Cs2MgH4 (I4/mmm): calculated and measured properties

### Lattice constant c
| source | value | notes |
|---|---|---|
| PBEsol | 14.59 Å | calculated |
| HSE06 | 14.96 Å | calculated |
| r2SCAN | 14.85 Å | calculated |
| lab | 14.76 Å | X-ray and neutron powder diffraction at ambient conditions |

### Lattice constant a
| source | value | notes |
|---|---|---|
| PBEsol | 4.231 Å | calculated |
| HSE06 | 4.301 Å | calculated |
| r2SCAN | 4.293 Å | calculated |
| lab | 4.326 Å | X-ray and neutron powder diffraction at ambient conditions |